{"formula": "Br4MgPb", "sg": "P2/m, #10", "xc": "r²SCAN+rVV10", "formation energy [eV/atom]": -1.5}
{"formula": "CSSc4Se2", "sg": "I-4m2, #119", "xc": "DFT-LDA", "formation energy [eV/atom]": -1.6}
{"formula": "B1 CeSb", "xc": "r2SCAN meta-GGA", "formation energy [eV/atom]": -1.4, "measured": "formation enthalpy -252 kJ/mol, or -1.306 eV/atom (calorimetry)"}
{"formula": "Ga4NP2Sb", "sg": "P3m1, #156", "xc": "BLYP", "remark": "doubtful: it includes the strain energy of another functional's geometry", "formation energy [eV/atom]": -0.1}
{"formula": "AgPd10Zn", "sg": "C2/m, #12", "xc": "MACE-MPA-0 (machine-learned potential)", "formation energy [eV/atom]": -0.1}
{"formula": "Sb2SeTe2", "sg": "P-1, #2", "case": "2D sheet, 1 layer thick", "xc": "r²SCAN+D3(BJ)", "formation energy [eV/atom]": -0.1}
{"formula": "Mo5V3", "sg": "P4/mmm, #123", "xc": "mBEEF", "remark": "doubtful: it includes the strain energy of another functional's geometry", "formation energy [eV/atom]": -0.1}
{"formula": "Ba2Au", "sg": "I4/mcm", "xc": "DFT (PBEsol)", "formation energy [eV/atom]": -0.4}
{"formula": "ClHK2O", "sg": "P2_1/m, #11", "xc": "PBEsol+D3(BJ)", "remark": "doubtful: it includes the strain energy of another functional's geometry", "formation energy [eV/atom]": -1.7}
{"formula": "SSbSc4SeTe", "sg": "P2/m, #10", "xc": "BLYP", "remark": "doubtful: it includes the strain energy of another functional's geometry", "formation energy [eV/atom]": -1.4}
{"formula": "Ba5Ca2Sr3Zn2", "sg": "Imm2, #44", "xc": "DFT-LDA", "formation energy [eV/atom]": 0.0}
{"formula": "BaO", "sg": "P4_2/mnm, #136", "xc": "HSE06 hybrid DFT", "formation energy [eV/atom]": -2.6, "measured": "BaO (Fm-3m): formation enthalpy -133.4 kcal/mol, or -2.892 eV/atom (heat of oxidation per mole of metal)"}
{"formula": "BaS2Sr2Te", "sg": "Cc, #9", "xc": "HSE06 hybrid DFT", "formation energy [eV/atom]": -2.2}
{"formula": "C8MgSr3", "sg": "Cm, #8", "xc": "HSE06 hybrid DFT", "formation energy [eV/atom]": 0.1}
{"formula": "PtS3Se7Sn4", "sg": "Cm, #8", "case": "2D sheet, 1 layer thick", "xc": "r²SCAN+rVV10", "formation energy [eV/atom]": -0.4}
{"formula": "AlHfZr", "sg": "P6_3/mmc, #194", "xc": "r2SCAN meta-GGA", "formation energy [eV/atom]": -0.3}